Simulation summary

ordered Rb0.5K0.5Au (Fm-3m), under 2 GPa pressure / PBEsol / V/N: 28.2 A^3/atom
MoRu3 (P-6m2) / PBE / density of states within about 0.2 eV of the Fermi energy: 0.979 states/eV per atom / mean Fermi velocity ⟨v_F⟩: 4.655 10⁵ m/s
ScZn3 (P63/mmc) / r2SCAN / theoretical band gap: 0.00 eV
NbWCo4 (F-43m), ε_[001] = +1.5%, uniaxial / PBEsol / density ρ: 11.86 g cm⁻³ / avg. NN distance r_NN: 2.447 Å / minimum first-shell coordination distance d_min of Co: 2.310 Å / distance from cobalt to the furthest atom in its first coordination sphere: 2.345 Å / mean ε_trans: -0.504 %
ZrI4 (P-43m), -1% biaxial strain in the (001) plane / LDA (remark: doubtful) / conduction-band effective mass: 1.68 m₀
HfCo2 (Fd-3m) / PBEsol / V/N: 12.9 A^3/atom [experimental value: volume = 13.68 Å³/atom (diffraction)]
lead metastannate (PbSnO3) (P4mm) / MS2 / formation enthalpy: -1.60 eV per atom
ordered Sn0.5Ge0.1Si0.4 (Imm2), -3% biaxial strain in (001), no Poisson relaxation / PW91 / theoretical minimum vertical band gap: 0.837 eV
SrHgO2 (Pnma) / PBE / formation enthalpy: -1.51 eV per atom
In2GaAl3Sb6 (P3m1) / r2SCAN / V/N: 31.2 A^3/atom
diindium trisulfide (In2S3) (Cc) / PBEsol / V/N: 25.3 A^3/atom [experimental value: In2S3 (R-3c): volume = 21.83 Å³/atom (diffraction)]
ordered Al0.5Ga0.5N (P4/mmm), ε_[110] = +1%, uniaxial / r2SCAN / energy relative to the unstrained structure: 0.781 meV per atom / uniaxial stress (tension positive): 2.790 GPa